PBE+D3(BJ) predicts that BiBr3 (P-31m) has a volume of 35.4 Å³/atom. Experiment gives BiBr3 (C2/m) a volume of 36.37 Å³/atom (diffraction).

PET-OMat-S (machine-learned potential) predicts that Cs2PdC2 (P-3m1) (at 2 GPa) has a volume of 28.2 Å³/atom. Experiment gives Cs2PdC2 (P-3m1) at ambient pressure a volume of 29.02 Å³/atom (diffraction).

PBEsol gives AlCuNiIr (P4mm) a volume of 12.2 Å³/atom.

PBE gives Pb3Sn2S2Se3 (R3m) (-3% biaxial strain in the (001) plane) a volume of 27.4 Å³/atom.

PBE predicts that Al2CuCo (P4/mmm) (uniaxial [001] strain of -1.5%) has a volume of 12.5 Å³/atom.

PET-MAD-S 1.6 (machine-learned potential) gives Ga3Nb (I4/mmm) a volume of 15.7 Å³/atom. Experiment gives it a volume of 15.69 Å³/atom (diffraction).

MACE-MPA-0 (machine-learned potential) gives Heusler SnMnNi2 (Fm-3m) (+0.8% (111) biaxial strain) a volume of 14.1 Å³/atom. In experiments on unstrained SnMnNi2 (Fm-3m), the volume is 13.91 Å³/atom (diffraction).

MACE-MPA-0 (machine-learned potential) gives WTa (Amm2) a volume of 17.1 Å³/atom.

PBE gives ZrSrSb2 (R-3m) a volume of 30.8 Å³/atom.

PBEsol gives Cd2Hg2S3Se (Cm) a volume of 26.0 Å³/atom.

LDA gives Cd6S2SeTe3 (Cm) (+1% (001) biaxial strain) a volume of 29.1 Å³/atom.

MACE-MPA-0 (machine-learned potential) gives Mn4Te3Se (R-3m) (uniaxial [0001] strain of -0.75%) a volume of 23.1 Å³/atom.

PET-OMAD-S (machine-learned potential) gives Ga4P2SbAs (Cm) (-1.2% (001) biaxial strain) a volume of 22.3 Å³/atom.

SevenNet-0 (machine-learned potential) gives Na2ClBr (R-3m) a volume of 25.2 Å³/atom.

PET-OMAD-S+D3(BJ) (machine-learned potential) gives BiSbTe3 (P21/m) a volume of 30.6 Å³/atom.

CHGNet 0.3.0 (machine-learned potential) gives cubic RuBaO3 a volume of 13.4 Å³/atom. Measurements on RuBaO3 (R-3m) find a volume of 13.78 Å³/atom (diffraction).